First-principles data

Formula & Symmetry & System & observed & Functional & Remark & Result \\
\hline
Ag5F8K3 & Amm2 & - & - & DFT-PBEsol & - & conduction-band effective mass 0.43 m_0 \\
Mn2Pd3Ag4Au2 & C2/m & - & - & PET-OMat-S (machine-learned potential) & - & V/N 16.5 Å³ per atom \\
(100)-oriented Se4SnTl2Zn surface & I-42m & 8.0 Å slab & - & DFT-HSE06 & - & E_vac − E_CBM 4.74 eV \\
Cs2AgBi & Cmcm & - & - & PET-OMAD-S (machine-learned potential) & - & V/N 42.0 Å³ per atom \\
(100)-oriented Sc2Zn surface & Pnma & 12.3 Å slab & - & r2SCAN-L & doubtful: it includes the strain energy of another functional's geometry & surface energy σ 1.51 J/m2 \\
Fe2Co2PtNi & P3m1 & neutral Co-on-Pt antisite, 36-atom cell, from the pure elements & - & SevenNet-l3i5 (machine-learned potential) & - & formation energy E_f 0.97 eV \\
Mg3Pd4Y & P4/mmm & Zr(Y) defect, 1/4 substitution & - & MS-B86bl & doubtful: it includes the strain energy of another functional's geometry & energy of substitution 0.20 eV \\
MnNi4P3Y2 & P-4m2 & neutral N(i) defect, 40-atom simulation cell & - & DFT-r2SCAN & - & electronic density of states near the Fermi level (within about 0.4 eV) 0.515 states/eV per atom; spin polarisation in the vicinity of the Fermi level 1.54 %; net spin magnetisation per cell 16.26 Bohr magnetons; highest spin magnetic moment among all atomic sites 3.669 Bohr magnetons \\
(100)-oriented BiSb3Te6 surface & Imm2 & 8.7 Å slab & - & DFT-HSE06 & doubtful & electronic density of states near the Fermi level (within about 0.2 eV) 0.267 states/eV per atom \\
(100)-oriented F2RuY2 surface & I4/mmm & 7.0 Å slab & - & vdW-DF-C09 & doubtful & vacuum work function 3.15 eV \\
Ga4BAs5 & I-4 & Se substituting for As (next to 4 Ga), 1 in 15 & - & DFT-HSE06 & doubtful: it includes the strain energy of another functional's geometry & energy of substitution 1.00 eV \\
AgHg2InSSe3 & Cm & - & - & DFT-r2SCAN & - & mixing energy relative to AgHg2InS4 and AgHg2InSe4 in the I-42m structure 1.636 meV per atom \\
Pt3RhSi4Sr2 & P-4m2 & La(Sr) defect, 1/8 substitution & - & DFT-PBEsol & - & energy of substitution -1.01 eV \\
Nb2W3Si3C8 & P3m1 & - & - & DFT-r2SCAN & - & electronic density of states near the Fermi level (within about 0.4 eV) 0.425 states/eV per atom \\
Ta3Ge2 & P4/mbm & - & - & HSE03 & - & electronic density of states near the Fermi level (within about 0.2 eV) 0.454 states/eV per atom \\
Ga6LaPt4 & P-6m2 & - & - & DFT-r2SCAN & - & bulk modulus B0 144 GPa \\
AlCu3Ti2 & Cmmm & - & - & DFT-PBEsol & - & V/N 13.6 Å³ per atom \\
RbClF & I4/mmm & (110) surface, 8.4 Å film & - & DFT-HSE06 & - & theoretical energy band gap 4.98 eV \\
AgPd7 & Fm-3m & neutral V(Ag) defect, 32-atom simulation cell & - & DFT-r2SCAN & - & avg. 1NN radial relaxation around the defect (+ outward, − inward) -0.058 Å; greatest distance moved by any host atom 0.058 Å \\
cubic BiK3 & Fm-3m & Se(Bi) defect, 1/8 substitution & - & DFT-PBEsol & doubtful & energy of substitution -0.83 eV \\
Ag2Al & Fmmm & - & - & DFT-PBEsol & - & electronic density of states near the Fermi level (within about 0.4 eV) 0.237 states/eV per atom \\
TeO3 & R-3c & Ti substituting for Te, 1 in 8 & undoped TeO3 (VF3-type rhombohedral (phase I, beta-TeO3), R-3c): band gap 3.25 eV (powder) & DFT-r2SCAN & - & theoretical widest band gap in the vicinity of the Fermi level 1.947 eV; theoretical electronic gap between occupied and empty levels 0.000 eV \\
AsO2 & - & Br(O) defect (site 1 of 3) in a sheet, 1/16 substitution & - & DFT-PBEsol & doubtful & E_vac − E_CBM 5.92 eV \\
BeTe & F-43m & - & band gap 2.8 eV (zinc blende, 300 K, indirect, optical reflection) & DFT-HSE06 & - & theoretical widest band gap in the vicinity of the Fermi level 2.698 eV; theoretical electronic gap between occupied and empty levels 2.698 eV \\
F3Li2NaO3W & R3 & - & - & PET-MAD-S 1.6 (machine-learned potential) & - & Hill-averaged shear modulus GH 33.97 GPa; VRH-averaged elastic modulus E 85.07 GPa; elastic stiffness constant C11 108.3 GPa; elastic stiffness constant C12 34.84 GPa; elastic stiffness constant C13 30.16 GPa; elastic stiffness constant C33 107.7 GPa \\
(11-20)-oriented InNTi2 surface & R3m & 7.6 Å slab & - & DFT-HSE06 & - & vacuum work function 3.40 eV \\
InS & - & 2D sheet & - & vdW-DF-C09 & - & VBM depth below vacuum 6.52 eV \\
(001)-oriented BeF3Rb surface & P2_12_12_1 & 18.8 Å slab & - & HSEsol & - & theoretical direct gap Eg,dir 8.425 eV \\
C2NbTa & R3m & O(C) defect (site 2 of 8), x_O = 4.17% & - & DFT-r2SCAN & - & electronic density of states near the Fermi level (within about 0.4 eV) 0.318 states/eV per atom \\
AcBrFI & R3m & 2D sheet, 2-layer stack & - & r2SCAN+D3(BJ) & - & conduction-band effective mass 0.58 m_0 \\
WMo4S4Se6 & Cm & sheet, 2 layers & - & DFT-r2SCAN & - & harmonic average of the effective mass of holes over crystal directions 1.211 m_0 \\
Cu6Zn5Ge & P2/m & neutral N interstitial, 24-atom cell, from the pure elements & - & r2SCAN+SOC & doubtful: it includes the strain energy of another functional's geometry & formation energy E_f 2.09 eV \\